First-principles data

ordered GeS0.25Se0.5Te0.25 [#6] was studied in PBE0@PBE, where its calculated largest spacing between adjacent energy levels near the Fermi level equals 1.553 eV and its calculated E_LUMO − E_HOMO equals 1.553 eV.
Within DFT-HSE06, ordered AlP0.75As0.25 [#38] (at a (001) biaxial strain of -1%) is found to have a calculated largest spacing between adjacent energy levels near the Fermi level of 1.929 eV and a calculated E_LUMO − E_HOMO of 1.929 eV.
Within PBE0, As substituting for Ge (next to 1 Ge and 3 Si) in GeSi3 [P3m1] (1 in 9) is found to have a calculated largest spacing between adjacent energy levels near the Fermi level of 0.620 eV and a calculated E_LUMO − E_HOMO of 0.000 eV.
A neutral vacancy on the aluminum sublattice (site 2 of 2) in YScIn2Al2N6 [#156] (supercell of 36 atoms) was studied in DFT-PBEsol, where its calculated largest spacing between adjacent energy levels near the Fermi level equals 1.317 eV and its calculated E_LUMO − E_HOMO equals 0.000 eV.
An arsenic atom occupying a tellurium lattice site (next to 3 Sb) in a sheet of BiSbSTe2 (7.14% As substitution) was studied in DFT-PBE (remark: doubtful: the moment doesn't fit the electron count, so bands are partly filled on this k-mesh), where its calculated largest spacing between adjacent energy levels near the Fermi level equals 0.803 eV and its calculated E_LUMO − E_HOMO equals 0.000 eV.
Within HSE06@PBE, a neutral arsenic-on-gallium antisite defect in CuPt-ordered Ga0.5Al0.5As (supercell of 28 atoms) is found to have a calculated largest spacing between adjacent energy levels near the Fermi level of 0.934 eV and a calculated E_LUMO − E_HOMO of 0.934 eV.
Within HSE06@PBE, a nitrogen atom occupying an oxygen lattice site in α-PbO2-type GeO2 (sublattice concentration 1/16) is found to have a calculated largest spacing between adjacent energy levels near the Fermi level of 3.305 eV, a calculated E_LUMO − E_HOMO of 3.305 eV, a total magnetic moment per cell of 1 μB and a maximum atom-resolved spin moment of 0.301 μB. Measurements on undoped GeO2 (amorphous) find an optical gap of 5.6 eV (absorption edge, fused glass).
Li3NbS4 [#215] was studied in HSEsol, where its calculated largest spacing between adjacent energy levels near the Fermi level equals 3.777 eV and its calculated E_LUMO − E_HOMO equals 3.777 eV.
Within PBE+D3(BJ), InGa3Se4 [P3m1] is found to have a calculated largest spacing between adjacent energy levels near the Fermi level of 0.543 eV and a calculated E_LUMO − E_HOMO of 0.543 eV.
A neutral vacancy on the oxygen sublattice (next to 1 Ge) in ordered HfGe0.5Si0.5O4 [#119] (supercell of 36 atoms) was studied in HSE06@PBE, where its calculated largest spacing between adjacent energy levels near the Fermi level equals 4.985 eV and its calculated E_LUMO − E_HOMO equals 4.985 eV.
A chlorine atom occupying a selenium lattice site (site 2 of 3) in ordered In0.5Ga0.5Se0.75Te0.25 [#156] (8.33% Cl substitution) was studied in optB86b-vdW, where its calculated largest spacing between adjacent energy levels near the Fermi level equals 0.366 eV and its calculated E_LUMO − E_HOMO equals 0.000 eV.
A 2D sheet of InS was studied in PBE+D3(BJ), where its calculated largest spacing between adjacent energy levels near the Fermi level equals 1.884 eV and its calculated E_LUMO − E_HOMO equals 1.884 eV.
A neutral vacancy on the oxygen sublattice (site 2 of 8) in SiO2 [#1] (supercell of 24 atoms) was studied in HSE06@PBE, where its calculated largest spacing between adjacent energy levels near the Fermi level equals 6.354 eV and its calculated E_LUMO − E_HOMO equals 6.354 eV. In experiments on undoped SiO2 (hexagonal, P3121), the band gap is 8.9 eV (direct).
A vanadium atom occupying a titanium lattice site in SrTiO3 [#123] (25% V-doped, under +1.5% (001) epitaxial strain) was studied in DFT-PBEsol, where its calculated largest spacing between adjacent energy levels near the Fermi level equals 1.211 eV and its calculated E_LUMO − E_HOMO equals 0.000 eV. Experiment gives SrTiO3 (perovskite) a band gap of 3.2 eV (n-type anode, band-gap light photon energy).
A neutral Se vacancy (site 2 of 2) in γ-GaSe [R3m] (52-atom cell) was studied in PBE+D3(BJ), where its calculated largest spacing between adjacent energy levels near the Fermi level equals 0.660 eV and its calculated E_LUMO − E_HOMO equals 0.660 eV. In experiments on undoped GaSe (R3m), the band gap is 2.0 eV.
Within WC, a silicon atom occupying a phosphorus lattice site in high-temperature tetragonal NbPO5 (sublattice concentration 1/4) is found to have a calculated largest spacing between adjacent energy levels near the Fermi level of 3.251 eV and a calculated E_LUMO − E_HOMO of 0.000 eV.
ordered Ga0.5Al0.5Sb [#115] was studied in PBE0, where its calculated largest spacing between adjacent energy levels near the Fermi level equals 2.065 eV and its calculated E_LUMO − E_HOMO equals 2.065 eV.
Within DFT-HSE06, a neutral aluminum-on-arsenic antisite defect (site 3 of 5) in Al8As7Bi [#25] (supercell of 32 atoms) is found to have a calculated largest spacing between adjacent energy levels near the Fermi level of 0.747 eV, a calculated E_LUMO − E_HOMO of 0.000 eV and a maximum atom-resolved spin moment of 0.001 μB.
Within DFT (LDA), a germanium atom occupying a manganese lattice site in MnPS3 [#12] (sublattice concentration 1/6) is found to have a calculated largest spacing between adjacent energy levels near the Fermi level of 0.668 eV and a calculated E_LUMO − E_HOMO of 0.668 eV. In experiments on undoped MnPS3 (monoclinic, C2/m), the band gap is 3.0 eV.
Within rev-vdW-DF2, a neutral vacancy on the antimony sublattice (site 1 of 3) in GeBiSb3Te7 [#156] (supercell of 36 atoms) is found to have a calculated largest spacing between adjacent energy levels near the Fermi level of 0.367 eV and a calculated E_LUMO − E_HOMO of 0.000 eV.
Ga3Al2P2As3 [Imm2] was studied in rSCAN, where its calculated largest spacing between adjacent energy levels near the Fermi level equals 1.717 eV and its calculated E_LUMO − E_HOMO equals 1.717 eV.
Within DFT-PBE, ordered Cd0.25Hg0.25Zn0.5S [#8] (at a (10-10) biaxial strain of +1%) is found to have a calculated largest spacing between adjacent energy levels near the Fermi level of 0.918 eV and a calculated E_LUMO − E_HOMO of 0.918 eV.
Within DFT-r2SCAN, ordered In0.75Al0.25Sb0.5As0.5 [#5] is found to have a calculated largest spacing between adjacent energy levels near the Fermi level of 0.488 eV and a calculated E_LUMO − E_HOMO of 0.488 eV.
Within DFT-HSE06, C substituting for N in GaAl3N4 [P-43m] (25% C) is found to have a calculated largest spacing between adjacent energy levels near the Fermi level of 2.129 eV, a calculated E_LUMO − E_HOMO of 0.000 eV, a total magnetic moment per cell of 0.998 μB and a maximum atom-resolved spin moment of 0.334 μB. Measurements on Al0.75Ga0.25N (alloy, wurtzite, P63mc) find a band gap of 5.25 eV (film, 300 K, deep-UV photoluminescence).